According to LDA, orthorhombic PbZnS2 [Pmn2_1, #31] (under 4 GPa pressure) has a V/N of 19.8 A^3/atom. At the PBEsol level, LiTaSe3 [R3c] shows a V/N of 21.3 A^3/atom. At the PBEsol level, orthorhombic Ga3SbN2 [Cmc2_1, #36] shows a V/N of 15.5 A^3/atom. At the SOGGA level, monoclinic Ni4Ga4SiGe [C2/m, #12] shows a V/N of 13.2 A^3/atom. At the HSE12s level, orthorhombic WGa2 [Cmcm, #63] shows a V/N of 15.0 A^3/atom. At the PBEsol+D3(BJ) level, H2GaCl5 [P1] shows a V/N of 21.3 A^3/atom. According to LDA, NiAs-type TiS (biaxially strained by -1.6% in the (10-10) plane) has a V/N of 13.7 A^3/atom. When unstrained TiS (P63/mmc) is measured, the volume is 15.18 Å³/atom (diffraction). According to r²SCAN, orthorhombic AlBiO4 [Cmcm, #63] has a V/N of 12.0 A^3/atom. According to MS1, ilmenite-type ZnSiO3 (-2.25% strain applied along the [1-100] axis) has a V/N of 9.1 A^3/atom. Measurements on unstrained ZnSiO3 (C2/c) find a volume of 11.05 Å³/atom (diffraction). According to rigid-ion Morse (force field), ZrSiO4 [F-43m] has a V/N of 24.4 A^3/atom. In the lab, ZrSiO4 (I41/amd) shows a volume of 10.93 Å³/atom (diffraction). At the r²SCAN level, cubic FeGaSn [F-43m, #216] (remark: not the ground state; doubtful) shows a V/N of 17.2 A^3/atom. According to r²SCAN, Au2CuSbSe4 [I-42m] (at 2 GPa) has a V/N of 24.7 A^3/atom.